{"compound": "Ga4N2PAs", "space_group": "I-42m", "system": "+2% isotropic strain within the (110) plane", "method": "r2SCAN meta-GGA", "average volume per atom [Å³ per atom]": 16.5}
{"compound": "BaMnPBi", "space_group": "I4/mmm", "method": "GGA-PBE", "remark": "not the ground state", "lattice parameter a [Å]": 4.391, "unit-cell edge length c [Å]": 23.10, "crystal density [g/cm³]": 6.446, "mean nearest-neighbor separation [Å]": 2.887, "minimum distance from P to its nearest neighbors [Å]": 2.453, "largest P–ligand distance in the first coordination shell [Å]": 2.453}
{"compound": "Co2RhRu", "space_group": "Cmmm", "method": "PET-OMat-S (machine-learned potential)", "average volume per atom [Å³ per atom]": 12.3}
{"compound": "tantalum nitride", "space_group": "P6_3/mmc", "method": "WC", "electronic density of states near the Fermi level (within about 0.2 eV) [states/eV per atom]": 0.173, "mean carrier speed at the Fermi energy [10⁵ m/s]": 4.135}
{"compound": "chalcopyrite magnesium silicon arsenide", "method": "GGA-PBE", "remark": "doubtful", "total (electronic + ionic) dielectric constant": 12.5}
{"compound": "PbZrO3", "space_group": "Amm2", "method": "GGA-PBE", "lattice parameter a [Å]": 4.165, "unit-cell parameter b [Å]": 5.926, "unit-cell edge length c [Å]": 6.080, "crystal density [g/cm³]": 7.666, "mean nearest-neighbor separation [Å]": 2.113, "minimum distance from Pb to its nearest neighbors [Å]": 2.381, "measured": "a = 4.134, b = 5.89, c = 5.897 Å (diffraction, on the paper's own axes); PbZrO3 (Pbam): density 8.3 g/cm³"}
{"compound": "AlGaInN3", "space_group": "P3m1", "method": "GGA-PBEsol", "average volume per atom [Å³ per atom]": 12.4}
{"compound": "AlScLa2O6", "space_group": "R-3", "system": "uniaxial strain ∥ [1-100]: +0.5%", "method": "GGA-PBEsol", "calculated smallest valence-to-conduction band gap at the same k-point [eV]": 4.410}
{"compound": "ordered W0.5Mo0.5O3", "space_group": "P2_1", "system": "uniaxial strain ∥ [010]: +1.5%", "method": "GGA-PBEsol", "calculated smallest valence-to-conduction band gap at the same k-point [eV]": 1.327}
{"compound": "wurtzite gallium arsenide", "space_group": "P6_3mc", "method": "r2SCAN meta-GGA", "E_f [eV/atom]": -0.45, "measured": "GaAs (F-43m): formation enthalpy -71 kJ/mol (298 K)"}
{"compound": "TiSi2O6", "space_group": "C222", "method": "GGA-PBE", "remark": "doubtful: it includes the strain energy of another functional's geometry", "E_f [eV/atom]": -2.78}
{"compound": "V2LaLiO7", "space_group": "I-4m2", "system": "uniaxial strain ∥ [110]: +1%", "method": "r2SCAN meta-GGA", "remark": "doubtful", "orientationally averaged effective hole mass (harmonic average) [mₑ]": 1.304}
{"compound": "gallium phosphide", "space_group": "F-43m", "system": "in the InP lattice", "method": "GFN1-xTB (tight binding)", "B_0 [GPa]": 30, "measured": "unstrained GaP (zinc blende, F-43m): bulk modulus 87.5 GPa (single crystal, single-crystal XRD in diamond anvil cell)"}
{"compound": "ordered Mg0.5Zn0.5F2", "space_group": "Cmmm", "method": "RPBE", "B_0 [GPa]": 89}
{"compound": "In2CuAu", "space_group": "P-3m1", "method": "PET-OMat-S (machine-learned potential)", "single-crystal elastic constant C44 [GPa]": 25.84, "ν_H": 0.404}
{"compound": "AgCo", "space_group": "P-6m2", "system": "(11-20) in-plane biaxial strain of -3%, no out-of-plane cell relaxation", "method": "GGA-PBEsol", "total magnetic moment per atom [μ_B/atom]": 0.83}